First-principles data

## B1 NaBr
GW (G0W0 from PBE) results
theoretical min. direct gap: 6.799 eV
expt.: band gap 7.5 eV (rock-salt, approximate)

## Au4CuAgSn6 (space group P3m1, #156), +1.5% uniaxial strain parallel to [0001]
PBE+D3(BJ) results
average DOS within approximately ±0.4 eV of the Fermi level: 0.344 states/eV per atom

## MoGeSi (space group I4mm), +3% biaxial strain in the (001) plane
PBEsol results
average volume per atom: 14.8 Å^3/atom

## Ir2RuPtSi8 (space group Pmm2, #25)
PET-OMat-S (machine-learned potential) results
average volume per atom: 15.7 Å^3/atom

## RbKPtI6 (space group F-43m)
PBEsol results
Poisson's ratio from the Hill-averaged bulk and shear moduli: 0.314
polycrystalline P-wave velocity: 1.996 km/s
polycrystalline transverse sound velocity: 1.040 km/s
Debye temperature (elastic): 103.1 K

## ordered Sn0.25Si0.75O2 (space group R3m, #160)
rSCAN results
theoretical bandgap energy: 3.98 eV

## MnCoNi6 (space group R-3m, #166), under an applied pressure of 8 GPa
PBEsol results
relative change in volume ΔV/V_0: -3.545 %

## SrZnPF (space group P4/nmm, #129)
PBE results
theoretical min. direct gap: 0.889 eV

## TmFeGa4 (space group Cmcm, #63)
PBE results
remark: 4f levels left out
theoretical band gap on the k-point mesh, which may exceed the true gap (0 if below 0.1 eV): 0.00 eV

## ordered W0.375Mo0.625N (space group C2/m, #12)
PET-OMat-S (machine-learned potential) results
lowest zone-centre optic mode frequency (negative when imaginary): 88.41 1/cm

## wurtzite LiBr (space group P63mc), -3% uniaxial strain along [1-100]
PBEsol results
theoretical min. direct gap: 4.840 eV
expt.: unstrained LiBr (Fm-3m): band gap 7.6 eV

## PtS2 (space group P-3m1)
LDA results
average volume per atom: 16.7 Å^3/atom
expt.: volume 18.26 Å³/atom (diffraction)

## ZrPtSe4 (space group P2/m, #10)
LDA results
average volume per atom: 21.5 Å^3/atom

## Cd2AsI (space group R3m, #160)
HSE06+D3(BJ) results
theoretical min. direct gap: 0.536 eV

## TaMoSe4, 2D sheet, uniaxial strain of -1.5% in the sheet plane, transverse to the shortest primitive vector
PET-MAD-S 1.6 (machine-learned potential) results
lowest zone-centre optic mode frequency (negative when imaginary): 90.13 1/cm

## cubic Rb2SiF6, +1% uniaxial strain parallel to [001]
PBE results
strain-induced change in total energy: 0.071 meV atom⁻¹
tension-positive uniaxial stress: 0.201 GPa